Cu$_2$O co-doped with 10^18 cm⁻³ Na and 10^18.5 cm⁻³ S and grown at 1100 °C with an anion share of 0.4 by VASP (PBEsol) → acceptor energy level 0.145 eV
Ba$_2$ScSbO$_6$ (No. 225) by hybrid DFT (HSE06) → computed smallest valence-to-conduction band separation at the same k-point 5.40 eV; vs observed: band gap = 4.2 eV (powder, diffuse reflectance)
Sr$_3$Sc$_2$O$_6$ (No. 139) by DFT (r2SCAN) → average volume per atom 15.0 Å³ per atom
CuI (cuprous iodide) (No. 215) by r2SCAN+rVV10 → formation energy per atom -0.16 eV/atom; vs observed: CuI (marshite, F-43m): formation enthalpy = -67.8 kJ/mol (298 K)